{"formula": "tantalum monoboride", "sg": "Cmcm, orthorhombic", "xc": "MACE-MPA-0 (machine-learned potential)", "volume per atom [A^3/atom]": 11, "measured": "volume = 11.21 Å³/atom (diffraction)"}
{"formula": "Bi3S3O2", "sg": "I4/mmm, tetragonal", "case": "biaxial ε∥ = +0.8%, (001) plane", "xc": "HSE06+D3(BJ)", "calculated electronic band gap [eV]": 0.7}